First-principles data

As measured, unstrained KInP2S7 (C2) has a volume of 24.74 Å³/atom (diffraction).
Q: What does r2SCAN give for KInP₂S₇ [No. 5] (ε_biax = -3% in the (010) plane)?
A: The average volume per atom is 24.5 Å3/atom.

Q: What does LAK give for MoSi2-type AlAu₂?
A: The density of electronic states g(E) within roughly 0.2 eV on either side of the Fermi level is 0.218 states/eV per atom and the mean Fermi speed is 12.44 10⁵ m/s.

Q: What does GFN1-xTB (tight binding) give for Co₃PdSi₄ [No. 146] (12 GPa)?
A: The average volume per atom is 11.5 Å3/atom.

Task: estimate the PBEsol result for FeZnSSe [No. 8] (lattice parameters set to MnZnSSe values).
Answer: total magnetic moment per atom 0.00 μB per atom

Q: What does SevenNet-0 (machine-learned potential) give for GaAlBAs₃ [No. 156]?
A: The average volume per atom is 20.0 Å3/atom.

Q: What does HSE06@PBE give for SrPbSn₂O₆ [No. 121]?
A: The calculated direct gap Eg,dir is 3.111 eV.

Q: What does PBE give for AuCu₂Sn [No. 38]?
A: The lattice constant a is 4.353 Å, the lattice parameter b is 5.946 Å, the unit-cell parameter c is 10.24 Å, the mass density is 11.10 g/cm3 and the nearest-neighbor distance averaged over all atoms is 2.714 Å.

Task: estimate the PBE0 result for Mg₃Zn₃Ga₄N₈ [No. 5] (lattice parameters set to Mg₃Zn₃Al₄N₈ values).
Answer: calculated direct gap Eg,dir 3.323 eV

Experimentally, CdSe (P63mc) has a Poisson's ratio of 0.37, a longitudinal speed of sound of 3.57 km/s (single crystal, low temperature, resonant Brillouin scattering), a transverse speed of sound of 1.59 km/s and a Debye temperature of 181 K.
Q: What does PBEsol give for zinc-blende CdSe?
A: The polycrystalline Poisson's ratio ν (Hill average) is 0.364, the vL (polycrystal) is 3.607 km s⁻¹, the shear sound speed (polycrystalline) is 1.666 km s⁻¹ and the Debye temperature from elastic constants is 183.9 K.

In experiments on TiC (cubic, Fm-3m), the density is 4.94 g/cm³ (single crystal, 298 K).
Task: estimate the PBEsol result for zinc-blende TiC [F-43m].
Answer: mass density 3.867 g/cm3, nearest-neighbor distance averaged over all atoms 2.029 Å, lattice constant a 4.685 Å and mean distance between the titanium site and the 4 closest atoms 2.029 Å

Task: estimate the PBEsol result for infinite-layer CaFeO₂ [No. 123] (lattice parameters set to CaCuO₂ values).
Answer: elastic stiffness constant C12 89.85 GPa, elastic stiffness constant C13 49.01 GPa, elastic stiffness constant C33 166.5 GPa, elastic stiffness constant C44 57.00 GPa, maximum site-projected spin moment 2.728 μB and polycrystalline Poisson's ratio ν (Hill average) 0.224

Task: estimate the PBE result for RuRhAgAl [No. 216].
Answer: Debye temperature from elastic constants 339.3 K